sodium neodymium oxide (NaNdO₂) (I4₁/amd) by r2SCAN (on a learned potential's structures, which DFT didn't relax again where its forces were small, with any size correction from that potential's own relaxations) -> diffusion barrier of oxygen vacancies along the easiest route 0.78 eV
Ta-Nb-Re compound Ta₂NbRe (Fm3̄m) by DFT-r2SCAN -> average volume per atom 16.9 Å³/atom
sodium iridium oxide (NaIr₂O₆) (P3̄1m), neutral O vacancy (V_{O}), O-rich by DFT-r2SCAN -> defect formation energy 2.55 eV
SrZn2Sb2 (P-3m1), (0001) surface by r2SCAN+rVV10 -> surface energy 0.46 J m⁻²
strontium neodymium chromium oxide (SrNdCrO₄) (I4mm), (107) facet by DFT-r2SCAN (remark: may be polar) -> surface energy 1.58 J m⁻²
lead magnesium mercury selenide (PbMg₈Hg₃Se₁₂) (P1) by HSEsol -> average volume per atom 27.4 Å³/atom
copper beryllium tin telluride (Cu₂BeSnTe₄) (Pc), (010) facet by r2SCAN+rVV10 -> χ (semilocal DFT) 4.48 eV, IE (semilocal DFT) 4.72 eV
beryllium cadmium tin phosphide (Be₁₅CdSn₁₆P₃₂) (P4̄) by DFT-r2SCAN -> ΔHf -0.28 eV/atom
silver zinc aluminum oxide (AgZn₂AlO₄) (I4̄2m) by DD-RSH-CAM with spin-orbit coupling -> theoretical band gap 3.23 eV
Ca-In compound CaIn₃ (Pm3̄m) by r2SCAN+rVV10 -> total magnetic moment per atom 0.00 Bohr magnetons per atom
Cu₃AsS₄ (P4̄3m), (111) facet by DFT-r2SCAN -> adsorption energy of intact NH₃ (r²SCAN) -0.24 eV
Lu-Ag compound LuAg₄ (I4/m), H interstitial (Hᵢ) by DFT-r2SCAN -> difference in total cell magnetic moment (with minus without one interstitial H atom) 0.00 Bohr magnetons
CoPS (P2₁3), (100) facet, atoms: as cut by r2SCAN+rVV10 -> IE (semilocal DFT) 6.08 eV, χ (semilocal DFT) 4.65 eV
LuSiB (P6̄m2) by DFT-r2SCAN -> mass per unit volume 8.46 g/cm^3, signed distance to the hull of all other phases (positive above) -5 meV/atom, cohesive energy 5.75 eV/atom, DOS at the Fermi level 0.15 per eV per atom
roquesite (CuInS₂) by DFT-r2SCAN -> average volume per atom 21.2 Å³/atom; vs measured: volume 21.04 Å³/atom (diffraction)
Ti2Si2O7 (C2/m), (110) surface by r2SCAN+U -> adsorption energy for H₂O bound to a cationic metal or metalloid centre -1.06 eV, adsorption energy for CO bound to a cationic metal or metalloid centre -0.62 eV, cation-site adsorption energy of CO relative to that of H₂O 0.44 eV
In2TeS2 (I41md), (211) surface by r2SCAN+rVV10 (remark: may be polar) -> surface energy 0.60 J m⁻²
Sr₂GaSbO₆ (I4/m) by RPA on RPBE's orbitals, for r2SCAN+rVV10's lowest face -> γ_RPA 1.40 J m⁻²
magnesium beryllium tin arsenide (MgBeSn₂As₄) (I4̄), F interstitial (Fᵢ) by r2SCAN+rVV10, against HSE06's band edges -> position of the defect's donor level below E_CBM 1.12 eV, energy of the defect's acceptor level (E_VBM = 0) 0.15 eV, distance of the deepest charge transition level from the closer band edge 0.15 eV
calcium thallium phosphide (CaTl₂P₂) (P6₃/mmc), (101̄0) facet by DFT-r2SCAN -> surface energy 0.60 J m⁻²
ReSbO₆ (R3̄) by DFT-HSE06 -> theoretical Eg^dir 3.49 eV
lanthanum cobalt oxide (La₃CoO₇) (Cmcm) by r2SCANh -> maximum atomic magnetic moment μ_max 1.62 Bohr magnetons, magnetic polarization J 0.15 T, lowest energy among non-FM spin configurations, referenced to FM 1 meV per magnetic atom
II-Ni₄Nb₂O₉ by DFT-r2SCAN -> mass per unit volume 5.96 g/cm^3, signed distance to the hull of all other phases (positive above) 10 meV/atom, cohesive energy 5.79 eV/atom
lutetium zirconium oxide (Lu₂ZrO₅) (Cmcm), F interstitial (Fᵢ) by DFT-r2SCAN -> F–host binding energy for a single guest atom 1.16 eV, effective volume of one added fluorine atom -3.9 Å³, difference in total cell magnetic moment (with minus without one interstitial F atom) 1 Bohr magnetons
Sr₈CdMn₃Ge₈O₄S₂₄ (I4̄) by DFT-r2SCAN -> mass per unit volume 3.48 g/cm^3, signed distance to the hull of all other phases (positive above) -3 meV/atom, cohesive energy 4.34 eV/atom
Sb₈Te₃ (R3̄m) by r2SCAN+rVV10 -> elastic shear modulus 24 GPa, E 58 GPa
copper sulfide (Cu₅S₄) (I4̄2m), (111) facet by RPBE -> surface energy 0.26 J m⁻²
praseodymium iridium boride (PrIr₂B₂) (Fddd) by DFT-r2SCAN -> mass per unit volume 11.99 g/cm^3, signed distance to the hull of all other phases (positive above) -69 meV/atom, DOS at the Fermi level 0.40 per eV per atom
cesium rhodium phosphide (CsRhP) (P4/nmm) by vdW-DF3-opt2, for its lowest face -> surface energy 0.13 J m⁻², work function Φ 2.33 eV
Cr47C48Sb (P-62m) by DFT-r2SCAN -> mass per unit volume 6.56 g/cm^3, signed distance to the hull of all other phases (positive above) 156 meV/atom, cohesive energy 5.39 eV/atom, DOS at the Fermi level 0.32 per eV per atom
calcium gadolinium oxide (Ca₂GdO₃) (P3̄m1) by DFT-r2SCAN -> total magnetic moment per atom 0.00 Bohr magnetons per atom
tin hydride (SnH₄) (C2/c) by DFT-HSE06 -> theoretical band gap 6.05 eV